DFT results

Sr2AuP (Fm-3m) by PET-OMAD-S (machine-learned potential) => atomic volume 25 Å^3/atom
FeNiP (P4/nmm) by rev-vdW-DF2 => atomic volume 11 Å^3/atom
YMoSi (P4/nmm) by DFT (PBEsol) => atomic volume 19 Å^3/atom
Ba4SeS3I4 (C2) by hybrid DFT (HSE06) => atomic volume 38 Å^3/atom
CaSnTe<sub>2</sub> (P4/mmm) by PET-MAD-S 1.6 (machine-learned potential) => atomic volume 32 Å^3/atom
NaAg2AlF6 (Fm-3m) by MS0 => atomic volume 13 Å^3/atom
Si<sub>6</sub>Sn<sub>2</sub>CGe<sub>3</sub> (Fmm2) by DFT (PBEsol) => atomic volume 21 Å^3/atom
CsCl-type RhIn (Pm-3m), +1.6% (110) biaxial strain by HISS => atomic volume 16 Å^3/atom [observed: unstrained RhIn (Pm-3m): volume = 16.32 Å³/atom (diffraction)]